First-principles data

We ran DFT (PBE) on In3N2As (P3m1) and found that its (ρλ)_c is 88.42 10⁻¹⁶ Ω m². When ZnPb3O4 (P4mm) (on the lattice of ZnSn3O4) is calculated with PBE+D3(BJ), the theoretical bandgap energy is 1.3 eV. When wurtzite indium(III) nitride (ε_biax = +1.5% in the (0001) plane) is calculated with PBE+D3(BJ), the lowest zone-centre optic mode frequency (negative when imaginary) is 80.15 cm⁻¹. We ran rev-vdW-DF2 on PbTiO2Se (Pmm2) and found that its mass density is 6.754 g/cm3, its ⟨d_NN⟩ is 2.162 angstrom, its unit cell dimension a is 3.711 angstrom, its length of lattice vector b is 5.082 angstrom, its unit-cell parameter c is 4.771 angstrom and its Se-site bond length averaged over the 4 nearest neighbours is 2.713 angstrom. When a 2D sheet of TaSnSe4 is calculated with PET-MAD-S 1.6 (machine-learned potential), the lowest zone-centre optic mode frequency (negative when imaginary) is -44.25 cm⁻¹. When BiP6 (C2/m) (uniaxially strained by +0.5% along [001]) is calculated with DFT (PBEsol), the distance from P to its farthest first-shell neighbor is 2.890 angstrom and the avg. transverse strain ε_T is -0.079 %. We ran r2SCAN meta-GGA on BaSr4 (R-3m) and found that its heat of formation is 0.0 eV per atom. We ran LAK on TaCrSiC (P-3m1) (at 15 GPa) and found that its electronic DOS in a window of about ±0.2 eV centered on the Fermi energy is 0.617 states/eV per atom. When BaNi2As2 (C2/m) is calculated with PBE+SOC, the electronic DOS in a window of about ±0.2 eV centered on the Fermi energy is 0.695 states/eV per atom. When GeSi3 (R3m) (3 GPa) is calculated with Tersoff (force field), the V/N is 20 Å3/atom. When thortveitite (scandium disilicate) is calculated with DFT-LDA (remark: doubtful: it includes the strain energy of another functional's geometry), the heat of formation is -3.5 eV per atom. When Al6PAs5 (P3m1) is calculated with r2SCAN meta-GGA, the direction-averaged hole mass m_h (harmonic mean) is 0.295 m_0. We ran PET-OMat-S+D3(BJ) (machine-learned potential) on Sr6Ru2ZnO12 (C2/m) (3 GPa) and found that its V/N is 14 Å3/atom. We ran revPBE on TiVCSn (P3m1) and found that its electronic DOS in a window of about ±0.2 eV centered on the Fermi energy is 0.881 states/eV per atom and its average v_F is 1.861 10⁵ m/s. We ran DFT (PBE) on CdHgCl4 (C2/m) and found that its direction-averaged hole mass m_h (harmonic mean) is 1.271 m_0. We ran DFT (PBEsol) on K2NiF4-type Ba2RuO4 (I4/mmm) (uniaxially strained by +2% along [100]) and found that its unit-cell parameter c is 13.34 angstrom, its mass density is 6.993 g/cm3, its ⟨d_NN⟩ is 2.194 angstrom, its minimum first-shell distance around Ba is 2.670 angstrom, its distance from Ba to its farthest first-shell neighbor is 2.801 angstrom and its avg. transverse strain ε_T is -0.735 %. As measured, Ba2RuO4 (K2NiF4 type, I4/mmm) has a = 3.99, c = 13.43 Å (powder, synthesised at 65 kbar and 1200 C, x-ray diffraction). When L11 CoPt (R-3m) is calculated with SevenNet-0 (machine-learned potential), the V/N is 14 Å3/atom. Measurements on CoPt (P4/mmm) find a volume of 13.34 Å³/atom (diffraction). We ran rev-vdW-DF2 on TaSnPtS6 (P3m1) (1 GPa) and found that its electronic DOS in a window of about ±0.2 eV centered on the Fermi energy is 0.234 states/eV per atom. We ran DFT-LDA on MnCoB2 (P21/m) and found that its net magnetic moment μ is 0.4 μB/atom. In experiments on Co0.5Mn0.5B (alloy, Pnma), the saturation moment per atom is 0.4245 μB (VSM). When β-silicon carbide is calculated with GFN1-xTB (tight binding), the total-energy difference E − E_R3m is -15.08 meV atom⁻¹. When B2 LaMg (Pm-3m) is calculated with PBEsol+D3(BJ), the electronic DOS in a window of about ±0.2 eV centered on the Fermi energy is 0.936 states/eV per atom and the average v_F is 4.001 10⁵ m/s. When GaGe (F-43m) (keeping the SnGe lattice) is calculated with rSCAN, the electronic DOS in a window of about ±0.2 eV centered on the Fermi energy is 0.709 states/eV per atom and the average v_F is 6.404 10⁵ m/s. When Ba2Mn2Sb2O (P63/mmc) is calculated with r2SCAN meta-GGA (remark: not the ground state), the net magnetic moment μ is 1.4 μB/atom. We ran DFT (PBE) on tetragonal diiron arsenide and found that its net magnetic moment μ is 1.1 μB/atom. We ran DFT (PBEsol) on Pd4GeSi (P-6m2) (6 GPa) and found that its unit cell dimension a is 4.185 angstrom, its unit-cell parameter c is 5.464 angstrom, its mass density is 10.55 g/cm3, its ⟨d_NN⟩ is 2.510 angstrom and its first-shell ⟨d⟩ at the Pd site is 2.707 angstrom. When TiNb2Mo3N6 (P3m1) ([11-20]–[1-100] shear strain: +6.75%) is calculated with r2SCAN meta-GGA, the electronic DOS in a window of about ±0.4 eV centered on the Fermi energy is 0.415 states/eV per atom, the elastic strain energy is 22.46 meV atom⁻¹ and the τ is 10.84 GPa. We ran DFT (PBE) on Ga2NP (P3m1) (+1.5% [11-20] uniaxial strain, lateral dimensions fixed) and found that its ⟨d_NN⟩ is 2.103 angstrom, its minimum first-shell distance around N is 1.965 angstrom and its distance from N to its farthest first-shell neighbor is 2.150 angstrom. When LaCeRu2Sn2 (P-6m2) is calculated with DFT (PBEsol), the heat of formation is -0.4 eV per atom. We ran DFT (PBE) on Ta6C2N (P312) and found that its unit cell dimension a is 5.379 angstrom, its unit-cell parameter c is 4.944 angstrom, its mass density is 15.06 g/cm3, its ⟨d_NN⟩ is 2.176 angstrom, its minimum first-shell distance around Ta is 2.174 angstrom and its distance from Ta to its farthest first-shell neighbor is 2.186 angstrom. We ran PBE+rVV10L on a 2D sheet of MoSnS2Te2 (keeping the MoReS2Te2 lattice) (remark: doubtful) and found that its WF is 4.4 eV. We ran rVV10 on InBP2 (P-3m1) and found that its heat of formation is 0.3 eV per atom. When Zn3S2Se (P3m1) (ε_biax = -2.4% in the (11-20) plane) is calculated with DFT (PBE), the lowest zone-centre optic mode frequency (negative when imaginary) is 51.70 cm⁻¹, the mean clamped-ion dielectric constant is 6.367 and the directionally averaged long-wavelength refractive index is 2.523.